WMo3Se8 (Pmm2), -1.5% biaxial strain in the (010) plane by optB88-vdW (remark: doubtful) → conduction-band effective mass 0.85 m_e
Ga3Al2As4Sb (R3m), +1.6% biaxial strain in the (0001) plane, other dimensions held by DFT-PBEsol → computed band gap 0.00 eV
ScAl5N6 (C2/m), -1% uniaxial strain along [010] by mBJ → hole effective mass mh* harmonically averaged over directions 0.620 m_e
Mo₃Re₇ (P3m1, #156) by MACE-MPA-0 (machine-learned potential) → formation energy 0.14 eV per atom
ZrSn₂S₆ (C2/m, #12) by r2SCAN+D3(BJ) → computed minimum direct energy gap 1.374 eV
PdSeS (Pca21) by LAK (remark: doubtful) → electronic density of states near the Fermi level (within about 0.4 eV) 0.131 states/eV per atom
hcp Ru by GFN1-xTB (tight binding) → average volume per atom 14.1 Å³/atom; vs experiment: volume 13.55 Å³/atom (diffraction)
In₂ScAlN₄ (Cm, #8), -2% [100] uniaxial strain by WC → conduction-band effective mass 0.19 m_e